Computed values

[DD-r2SCANH] monoclinic wolframite scandium niobate: theoretical band gap = 5.86 eV [observed: band gap 4.8 eV (monoclinic wolframite-type, powder, UV-vis diffuse reflectance)]